Pr3Mg2Ga9 [Immm] by r2SCAN → formation enthalpy -0.55 eV/atom
LiGdTe2 [R-3m] by r2SCAN → formation enthalpy -1.51 eV/atom
DyCd2 [P6/mmm] by r2SCAN → formation enthalpy -0.38 eV/atom
low-temperature Ru2Ge3 by HSE06 → formation enthalpy -0.50 eV/atom
Ag3ZnIn [P2_13] by r2SCAN → formation enthalpy 0.00 eV/atom
Tm4HgS2 [Cmcm] by r2SCAN → formation enthalpy -1.50 eV/atom
Zn2TeSe [P-4m2] by HSEsol → formation enthalpy -0.70 eV/atom
ScHf2Sn [Cmcm] by r2SCAN → formation enthalpy -0.44 eV/atom
Ni(BF4)F [C2/c] by r2SCAN → formation enthalpy -2.68 eV/atom
D024 HfPd3 [P6_3/mmc] by r2SCAN → formation enthalpy -0.88 eV/atom [measured: formation enthalpy = -354 kJ/mol (powder, direct synthesis calorimetry)]
rhombohedral alite (Ca3SiO5) by r2SCAN → formation enthalpy -3.25 eV/atom [measured: formation enthalpy = -2929 kJ/mol (hatrurite, 298 K)]
Zr12Tl3Sn [Pmmm] by r2SCAN → formation enthalpy -0.23 eV/atom